DFT results

DFT (PBE) run on GeSi2N4 (#6), +0.5% uniaxial strain parallel to [100] finished: largest N–ligand distance in the first coordination shell = 1.865 Å, mean ε_trans = -0.138 %
DFT (PBEsol) run on intermetallic Ru2Pt (#189) finished: unit-cell parameter a = 4.706 Å, cell length c = 4.337 Å, ρ = 15.86 g/cm³, average nearest-neighbour interatomic distance = 2.670 Å
DFT (LDA) run on GaBN2 (P-6m2) finished: effective mass of electrons = 0.53 m_e
MACE-MPA-0+D3(BJ) (machine-learned potential) run on Y2ZrO5 (yttrium zirconium oxide) (#15) finished: modulus of rigidity (Hill average) = 55.65 GPa, Young's modulus (Voigt–Reuss–Hill average) = 147.7 GPa, ν (Hill average) = 0.327, polycrystalline longitudinal elastic wave velocity vl = 6.582 km s⁻¹, isotropic aggregate VS = 3.338 km s⁻¹, Debye temperature from elastic constants = 456.8 K
DFT (PBEsol) run on SmNd (P63/mmc) finished: unit-cell parameter a = 3.586 Å, cell length c = 11.58 Å, ρ = 7.587 g/cm³, average nearest-neighbour interatomic distance = 3.560 Å
PBE+D3 run on GaAlN2 (Cm), Cm order with 44% unlike pairs (remark: doubtful: it includes the strain energy of another functional's geometry) finished: total energy minus that of the Cm configuration in which 56% of pairs are unlike = 2.045 meV/atom
MACE-MPA-0 (machine-learned potential) run on intermetallic Mn2PtZn (#99) (remark: not the ground state; doubtful: it relaxed to a cell whose proportions differ from the given one's by over 8%) finished: single-crystal elastic constant C44 = 101.6 GPa, ν (Hill average) = 0.333, polycrystalline longitudinal elastic wave velocity vl = 3.857 km s⁻¹, isotropic aggregate VS = 1.929 km s⁻¹, Debye temperature from elastic constants = 270.5 K
DFT (LDA) run on Mo2NbCN2 (#156) finished: N(E) within ~0.2 eV of EF = 0.327 states/eV per atom
DFT (PBE) run on intermetallic RhCo (#187), (10-10) plane strained biaxially by +2.4%, remaining dimensions unchanged finished: calculated energy band gap = 0.00 eV
MACE-MPA-0 (machine-learned potential) run on intermetallic Ti3Co2Al2 (#12) (remark: without LO-TO splitting) finished: ω_max(Γ) = 326 1/cm
DFT (PBEsol) run on α-Zr (P63/mmc), at 8 GPa finished: volume per atom = 20.9 Å^3/atom; vs measured: Zr (P63/mmc) at ambient pressure: volume 23.28 Å³/atom (diffraction)
PET-OMat-S (machine-learned potential) run on Al5P3As2 (#160) finished: heat of formation = -0.56 eV atom⁻¹
HSE06@PBE run on BiSbTe3, freestanding sheet, isotropic in-plane strain of +1.6% finished: calculated direct gap Eg,dir = 1.321 eV
SevenNet-l3i5 (machine-learned potential) run on K2SbNbO6 (#225) finished: polycrystalline longitudinal elastic wave velocity vl = 7.943 km s⁻¹, isotropic aggregate VS = 4.667 km s⁻¹, Debye temperature from elastic constants = 653.1 K
DFT (PBE) run on intermetallic Sr2Ag5Zn5 (#183), +0.5% isotropic strain within the (0001) plane (remark: doubtful) finished: N(E) within ~0.4 eV of EF = 0.481 states/eV per atom, strain energy = 0.237 meV/atom
PBE+U run on NaFeTiO4 (sodium iron titanium oxide) (#62) finished: heat of formation = -2.56 eV atom⁻¹
DFT (PBEsol) run on MgSn2Cd2S5 (magnesium tin cadmium sulfide) (#44), +0.8% isotropic strain within the (010) plane finished: N(E) within ~0.2 eV of EF = 0.135 states/eV per atom, strain energy = 1.121 meV/atom, ⟨σ∥⟩ (tension positive) = 1.205 GPa
DFT (PBE) run on TaVN2 (tantalum vanadium nitride) (#123) finished: volume per atom = 10.0 Å^3/atom
DFT (PBE) run on Sn2Si4CGe5 (Cm) finished: heat of formation = 0.26 eV atom⁻¹
DFT (PBEsol) run on ScGaN2 (scandium gallium nitride) (#10), in the unit cell of ScInN2 finished: calculated energy band gap = 0.95 eV
DFT (LDA) run on rhombohedral perovskite lanthanum aluminate, +3% isotropic strain within the (0001) plane finished: unit-cell parameter a = 5.468 Å, cell length c = 12.77 Å, ρ = 6.444 g/cm³, average nearest-neighbour interatomic distance = 2.034 Å, smallest first-neighbour distance of oxygen = 1.919 Å, largest O–ligand distance in the first coordination shell = 1.919 Å; vs measured: unstrained LaAlO3 (pseudo-cubic perovskite, R-3c): a = 3.79 Å (single crystal, pseudo-cubic lattice parameter); unstrained LaAlO3 (pseudocubic perovskite, R-3c): density 6.51 g/cm³ (single crystal, 298 K)
DFT (PBE) run on 2H-WSe2 (P63/mmc) finished: calculated direct gap Eg,dir = 1.555 eV; vs measured: smallest direct gap 1.69 eV (as the energy of the A exciton, extrapolated to 0 K, by reflectance contrast spectroscopy, on a flake 20 nm thick)
DFT (PBEsol) run on ZnCdIn4Se8 (C2), +1% uniaxial strain along [001] finished: hole effective mass (harmonic mean over directions) = 0.234 m_e, strain energy = 0.326 meV/atom, uniaxial stress (tension positive) = 0.453 GPa
DFT (r2SCAN) run on KNaNiF5 (potassium sodium nickel fluoride) (#12) finished: total magnetic moment per atom = 0.00 Bohr magnetons per atom
DFT (LDA) run on Na2GeO3 (sodium germanate) (#36), P = 15 GPa finished: hole effective mass (harmonic mean over directions) = 2.621 m_e
DFT (r2SCAN) run on Mg3Sb2P4 (#215), +2.4% isotropic strain within the (001) plane (remark: doubtful) finished: strain energy = 5.576 meV/atom
SevenNet-l3i5 (machine-learned potential) run on MgGeO3 (magnesium metagermanate) (#12), +1.5% isotropic strain within the (001) plane finished: strain energy = 0.819 meV/atom, ⟨σ∥⟩ (tension positive) = 0.793 GPa
DFT (PBEsol) run on RuV3O8 (ruthenium vanadium oxide) (#65), -1.5% uniaxial deformation along [001], cell otherwise fixed finished: total magnetic moment per atom = 0.06 Bohr magnetons per atom
revPBE run on TaVC2 (tantalum vanadium carbide) (#156) finished: N(E) within ~0.4 eV of EF = 0.577 states/eV per atom, spin polarization near EF = -0.93 %, max. atomic spin moment ms = 0.348 μB
DFT (PBE) run on TiPtSi2 (titanium platinum silicide) (#31), +3% isotropic strain within the (001) plane finished: largest Si–ligand distance in the first coordination shell = 2.711 Å, εzz (z normal to the (001) plane) = -2.468 %
DFT (PBEsol) run on alpha-boron suboxide, +0.8% uniaxial strain parallel to [1-100] finished: volume per atom = 7.3 Å^3/atom; vs measured: unstrained B6O (R-3m): volume 7.37 Å³/atom (diffraction)
r²SCANh run on tetragonal lead titanate finished: calculated direct gap Eg,dir = 3.365 eV